{"formula": "tetragonal Ca2NbPt4Ge3", "sg": "No. 115", "xc": "DFT (r2SCAN)", "Nb quadrupolar coupling constant CQ (absolute value) [MHz]": 2.01, "highest-frequency Nb NQR line [MHz]": 0.335}
{"formula": "orthorhombic GdRhPt", "sg": "No. 74", "xc": "DFT (r2SCAN)", "EFG Vzz (Pt) [×10²¹ V/m²]": -23.8, "Pt quadrupolar asymmetry parameter ηQ": 0.12}
{"formula": "monoclinic CaMnP4O12", "sg": "No. 15", "case": "T = 300 K", "xc": "r2SCAN+U", "lattice component of thermal diffusivity [mm²/s]": 0.63, "Cv-weighted anharmonic phonon linewidth as % of frequency": 3.6}
{"formula": "tetragonal Ti2VAuC", "sg": "No. 123", "case": "recoil-free γ-ray resonance absorption by gold-197", "xc": "DFT (r2SCAN)", "gold quadrupole splitting Δ [mm/s]": 0.12, "EFG Vzz (Au) [×10²¹ V/m²]": 1.17, "Au quadrupolar asymmetry parameter ηQ": 0.11}
{"formula": "orthorhombic Ru2Si3", "sg": "No. 60", "xc": "r2SCAN + spin-orbit coupling", "remark": "The undoped crystal's own electrons and holes change the coefficient by 10 μV/K or more up to 10¹⁸ per cm³ at 900 K, and the second set's often at heavier doping and lower temperature too. Those values hang on the gap, and on giving electrons and holes the same relaxation time. HSE06 gives these bands a gap of 1.08 eV", "ni at 300 K [cm⁻³]": 5.4e+13}
{"formula": "LiMn3(HSeO3)6(SeO3)2", "sg": "R-3", "case": "at 300 K", "xc": "r2SCAN+U", "median free path of the heat carriers [nm]": 17, "thermal-conductivity-weighted median phonon lifetime [ps]": 7.2}
{"formula": "monoclinic Li2HfO3", "sg": "No. 15", "case": "antisite Li on the Hf sublattice", "xc": "r2SCAN with HSE06 band edges", "ε(3−/2−) − Ev [eV]": 1.93, "Ec − ε(3−/2−) [eV]": 4.09}
{"formula": "ZrCl3", "sg": "P63/mcm", "xc": "RPBE", "cell volume per atom [Å3/atom]": 40, "experiment": "ZrCl3 (C2/m): volume = 40.84 Å³/atom (diffraction)"}
{"formula": "cubic MgZn7Se8", "sg": "No. 216", "case": "Ti replacing Mg", "xc": "DD-RSH-CAM", "remark": "further charges may be stable", "ZPL for capture of a valence-band hole (initial charge state 0) [eV]": 1.72, "E_rel (h⁺ capture at q = 0) [eV]": 0.34, "average phonon energy for hole capture in charge state 0 [meV]": 26, "emission FWHM at 300 K for hole capture in charge state 0 [eV]": 0.32}
{"formula": "monoclinic KTiPSe5", "sg": "No. 12", "xc": "HSE06 + spin-orbit coupling", "S (undoped, 900 K) [μV/K]": -114}
{"formula": "BaIn2O4", "sg": "P21/c", "case": "interstitial Ba, in the growth that favours it most", "xc": "r2SCAN with HSE06 band edges", "remark": "further charges may be stable", "formation energy at the VBM for charge state +2 [eV]": -0.77}
{"formula": "CaLaO(BO3)", "sg": "Pnma", "case": "at 300 K", "xc": "DFT (r2SCAN)", "median lifetime of heat-carrying phonons along the direction of highest thermal conductivity [ps]": 2.2}
{"formula": "tetragonal Ti4MnRh", "sg": "No. 123", "xc": "DFT (r2SCAN)", "Néel point [K]": 405}
{"formula": "Mg2PtZn6", "sg": "C2/m", "xc": "DFT (r2SCAN)", "EFG Vzz (Pt) [×10²¹ V/m²]": -17.9, "Pt quadrupolar asymmetry parameter ηQ": 0.66}
{"formula": "monoclinic PtAg4Au3", "sg": "No. 12", "xc": "DFT (r2SCAN)", "EFG Vzz (Pt) [×10²¹ V/m²]": -8.21, "Pt quadrupolar asymmetry parameter ηQ": 0.63}
{"formula": "gamma-TaON", "case": "O interstitial, defect formation energy minimized over growth conditions", "xc": "r2SCAN with HSE06 band edges", "formation energy at the VBM for charge state +2 [eV]": -0.94, "formation energy at the VBM for charge state +1 [eV]": 0.79, "formation energy at the VBM for charge state 0 [eV]": 2.19}
{"formula": "zinc-blende InP", "sg": "No. 216", "case": "Cr replacing In", "xc": "hybrid DFT (HSE06)", "ε(0/+) − Ev [eV]": 0.15, "Ec − ε(0/+) [eV]": 1.26, "ε(−/0) − Ev [eV]": 0.81, "Ec − ε(−/0) [eV]": 0.60, "experiment": "InP (F-43m): defect level above the valence band = 0.61 eV (for Cr, donor, Cr4+/Cr3+, DLTS and DLOS), defect level above the valence band = 0.56 eV (for Cr, donor, Cr4+/Cr3+, temperature-dependent Hall effect), defect level above the valence band = 0.94 eV (for Cr, single acceptor (0/-)), defect level below the conduction band = 0.39 eV (for Cr, acceptor, substitutional, temperature-dependent resistivity)"}
{"formula": "rhombohedral perovskite LaAlO3", "case": "N replacing O neighboring Ca replacing La", "xc": "DFT (r2SCAN)", "ε(3+/4+) − Ev [eV]": -0.20, "ε(2+/3+) − Ev [eV]": 0.58, "ε(2−/−) − Ev [eV]": 1.50}
{"formula": "tetragonal FeCo2Pt9", "sg": "No. 123", "xc": "r2SCAN + spin-orbit coupling", "MCA constant [MJ/m³]": 0.060, "MAE [meV per magnetic atom]": 0.022}
{"formula": "monoclinic KBiGeS3", "sg": "No. 11", "xc": "r2SCAN+rVV10 shifted to the HSE06 gap", "589 nm absorption coefficient due to k-conserving transitions [per μm]": 9.9}
{"formula": "orthorhombic SrAu", "sg": "No. 62", "xc": "DFT (r2SCAN)", "EFG Vzz (Au) [×10²¹ V/m²]": 12.7, "Au quadrupolar asymmetry parameter ηQ": 0.67}
{"formula": "tetragonal Sc4MnRh5", "sg": "No. 123", "xc": "r2SCAN + spin-orbit coupling", "Mn orbital magnetic moment (spin quantization axis along c) [Bohr magnetons]": 0.012, "m_orb(Mn) for M ∥ a [Bohr magnetons]": 0.013}
{"formula": "Ti3Zn3O", "sg": "Fd-3m", "xc": "DFT (r2SCAN)", "lowest-energy plasmon [eV]": 14.70}
{"formula": "rhombohedral La2IrS", "sg": "No. 166", "case": "recoil-free γ-ray resonance absorption by iridium-193", "xc": "r2SCAN+rVV10", "iridium quadrupole splitting Δ [mm/s]": -1.82, "EFG Vzz (Ir) [×10²¹ V/m²]": -11.8, "Ir quadrupolar asymmetry parameter ηQ": 0.00}